DFT results

Crystal  Symmetry  System  Method  Remark  Result  experimental value
PSe  P3̄m1  under uniaxial strain of +2.25% in the [112̄0] direction  LDA  -  volume per atom 19.1 Å3/atom  -
RuIr  P6̄m2  -  GGA-PBE  -  lowest zone-center optical phonon frequency (negative if imaginary) 163.7 cm⁻¹  -
MnRuP  Pnma  -  GGA-PBE  -  maximum local spin moment 3.230 Bohr magnetons  -
Hf2CN  P4/mmm  at 8 GPa  GGA-PBEsol  -  volume per atom 11.4 Å3/atom  -
L12 Ni3Pt  Pm-3m  -  EAM (force field)  -  volume per atom 11.4 Å3/atom  -
ordered Mg₀.₅Zn₀.₅Te  P3m1  -0.8% biaxial strain parallel to (0001)  GGA-PBEsol  -  computed electronic band gap 1.30 eV  -
luzonite-type In₀.₂₅Ga₀.₇₅As  -  -  PET-OMAD-S (machine-learned potential)  -  volume per atom 24.1 Å3/atom  -
Sb2SSeTe  R3m  -2.25% biaxial strain in the (0001) plane, other dimensions held  GW (G₀W₀@PBE)  doubtful: the step to a band edge, which was taken from another method's bands, may not hold here  computed electronic band gap 0.23 eV  -
Na₂GeWSe₆  R3  -  PET-OMat-S (machine-learned potential)  -  lowest zone-center optical phonon frequency (negative if imaginary) -43.75 cm⁻¹  -
MgCdSiGeO₆  R3  +2.25% biaxial strain parallel to (0001)  revPBE  -  computed lowest direct band-gap energy E_dir 2.631 eV  -
SnSi2O6  C2  -  AM05  doubtful: it includes the strain energy of another functional's geometry  formation energy -2.15 eV atom⁻¹  -
ordered Si₀.₅Ge₀.₅  Pmma  under uniaxial strain of +2.4% in the [001] direction  GFN1-xTB (tight binding)  -  lowest zone-center optical phonon frequency (negative if imaginary) 85.78 cm⁻¹  -
HfNiGe2  Pmn21  -2.4% uniaxial strain along [001]  GGA-PBEsol  -  lattice constant a 3.893 Å; lattice parameter b 6.014 Å; lattice parameter c 5.271 Å; mass density 10.29 g/cm^3; average nearest-neighbor distance ⟨dNN⟩ 2.459 Å; d_min(Hf–first shell) 2.622 Å  -
HfTaC₂  P4/mmm  -  LDA  -  volume per atom 11.3 Å3/atom  -
BaTiSb₂  I4/mmm  -  SevenNet-l3i5 (machine-learned potential)  without LO-TO splitting  top zone-centre optical mode 234 cm⁻¹  -
ordered TiSe₀.₅S₀.₅  Pmm2  -  SevenNet-l3i5 (machine-learned potential)  -  volume per atom 16.4 Å3/atom  -
InAg3O2  Cmme  at 4 GPa  GGA-PBEsol  -  density of states N(E) averaged over approximately EF ± 0.4 eV 0.198 states/eV per atom  -
ZnRuP₂  R3m  +0.8% biaxial strain parallel to (0001)  GGA-PBEsol  -  computed electronic band gap 0.00 eV  -
MoWO5  Amm2  -  GGA-PBE  -  magnetic moment 0.14 Bohr magnetons per atom  -
cubic LaAlO3  Pm-3m  -1.2% biaxial strain in the (111) plane  GGA-PBEsol  -  strain energy per atom 4.975 meV per atom; average in-plane stress (tensile positive) -5.990 GPa  -
CsCl-type AuZn  -  under +3% shear between [001] and [110]  PBE+D4  doubtful: the differences between the cells may be largely numerical noise or rounding; without LO-TO splitting  top zone-centre optical mode 178 cm⁻¹  -
RuFe  Cmmm  -  GGA-PBE  -  lattice constant a 2.862 Å; lattice parameter b 4.373 Å; lattice parameter c 4.235 Å; mass density 9.834 g/cm^3; average nearest-neighbor distance ⟨dNN⟩ 2.556 Å; minimum Ru–neighbor distance d_min 2.556 Å  -
SiSnGe₂O₈  Cmmm  -  GGA-PBEsol  -  B0 229 GPa  -
NaYBi₆  P4/mmm  under uniaxial strain of +1.5% in the [001] direction  LDA  -  computed electronic band gap 0.00 eV  -
gray antimony (Sb)  -  under uniaxial strain of -1.5% in the [11̄00] direction  SevenNet-l3i5 (machine-learned potential)  -  strain energy per atom 0.871 meV per atom; uniaxial stress σ (positive in tension) -0.569 GPa  -
YSc2N3  P2/m  -  LDA  doubtful: it includes the strain energy of another functional's geometry  formation energy -2.18 eV atom⁻¹  -
Hf₄Mo₂BN  P3̄m1  -  revPBE  -  density of states N(E) averaged over approximately EF ± 0.2 eV 0.933 states/eV per atom  -
hexagonal VSi₂  -  -  MACE-MPA-0 (machine-learned potential)  -  elastic constant C44 131.8 GPa; VRH Poisson's ratio 0.229; isotropic aggregate VP 9.492 km/s; polycrystalline transverse sound velocity 5.629 km/s; θD^el 797.1 K  C44 = 135.7 GPa (experimental value quoted from Chu et al. 1996), Poisson's ratio = 0.167, longitudinal speed of sound = 8.757 km/s (ultrasonic), transverse speed of sound = 5.54 km/s (by ultrasonic measurement), Debye temperature = 660 K (calorimetric, low-temperature specific heat)
CdTiSb₂  P3m1  in the unit cell of CdZrSb₂  GGA-PBEsol  doubtful  density of states N(E) averaged over approximately EF ± 0.2 eV 0.429 states/eV per atom  -
B₄N₃P  Amm2  -  PET-OMat-S (machine-learned potential)  -  lowest zone-center optical phonon frequency (negative if imaginary) 262.8 cm⁻¹  -
MnPtPdNi₅  Pmmm  -  SevenNet-0 (machine-learned potential)  without LO-TO splitting  top zone-centre optical mode 260 cm⁻¹  -
CoNi₂GeAl₂  P4mm  -  GGA-PBE  -  density of states N(E) averaged over approximately EF ± 0.2 eV 0.485 states/eV per atom; spin polarization ratio near the Fermi energy -4.78 %; maximum local spin moment 0.619 Bohr magnetons  -